Computed values

| formula | symmetry | system | functional | remark | result | experiment |
|---|---|---|---|---|---|---|
| CoFeNi₄Pt₂ | Pmmm, #47 | - | EAM (force field) | - | V/N 11.6 Å3/atom | - |
| SSb₂Te₂ | - | freestanding sheet | DFT (r2SCAN) | - | calculated band-gap energy 0.94 eV | - |
| CuPt-ordered AlAs₂Ga | R3m, #160 | -1.5% [0001] uniaxial strain | GFN1-xTB (tight binding) | - | frequency of the lowest Γ-point optical mode (negative values denote imaginary frequencies) 41.62 cm⁻¹ | - |
| N₈Si₃Zr₃ | R3, #146 | +0.8% [0001] uniaxial strain | DFT-PBE | - | V/N 12.1 Å3/atom | - |
| Gd₂GePt₂ | Fdd2, #43 | - | PBE+U | - | highest spin magnetic moment among all atomic sites 6.990 Bohr magnetons | - |
| AlAsInP | Pm, #6 | +3% [010] uniaxial strain, lateral dimensions fixed | mBJ | - | calculated band-gap energy 1.66 eV | - |
| Hg₅Se₄Te | I4̄m2, #119 | - | r²SCAN+rVV10 | - | formation enthalpy -0.20 eV per atom | - |
| Ba₂O₆TaY | P4/mmm, #123 | - | CHGNet 0.3.0 (machine-learned potential) | - | V/N 15.7 Å3/atom | - |
| AlB₅In₂N₈ | P3m1, #156 | +1% (0001) biaxial strain | MACE-MPA-0 (machine-learned potential) | - | energy relative to the unstrained structure 1.795 meV/atom; mean biaxial stress (tension positive) 3.396 GPa | - |
| CoRh2O4 | Fd-3m | -2% biaxial strain in the (001) plane | DFT-PBEsol | - | net magnetization 0.00 Bohr magnetons per atom | - |
| CsF₃Mo | Pm3̄m, #221 | same cell size and shape as CsMnF₃ | SCAN | - | net magnetization 0.00 Bohr magnetons per atom | - |
| P-AuBr | - | +1% [100] uniaxial strain | PBE+D3(BJ) | - | cell parameter along the c axis 12.30 Å; theoretical density 8.409 g/cm³; average nearest-neighbour interatomic distance 2.483 Å; shortest Br–X distance (X in the first shell) 2.483 Å; longest Br–neighbour distance in the first coordination sphere 2.483 Å; average transverse strain -0.404 % | unstrained AuBr (P42/ncm): a = 4.296, c = 12.146 Å (diffraction); unstrained AuBr (phase not stated): density = 7.9 g/cm³ |
| Co₄MoRu₂W | Amm2, #38 | +2% (001) biaxial strain | DFT-PBEsol | - | longest Co–neighbour distance in the first coordination sphere 2.672 Å; relative change in the (001) interplanar spacing -1.347 % | - |
| CdGaLiPt | F4̄3m, #216 | - | DFT-PBEsol | without LO-TO splitting | highest optical phonon frequency at Γ 344 cm⁻¹ | - |
| Co₂NiSi₆ | I4/mmm, #139 | +2% biaxial strain parallel to (001), zero out-of-plane strain | PET-OMat-S (machine-learned potential) | - | energy relative to the unstrained structure 9.126 meV/atom; mean biaxial stress (tension positive) 5.427 GPa | - |
| FePt₃ | P4/mmm, #123 | +1.2% (001) biaxial strain | LDA (VWN) | - | density of states N(E) averaged over approximately EF ± 0.4 eV 1.016 states/eV per atom; highest spin magnetic moment among all atomic sites 3.264 Bohr magnetons | unstrained FePt3 (Cu3Au type, Pm-3m): ordered moment = 3.3 μB (for Fe, 0 K, saturation moment) |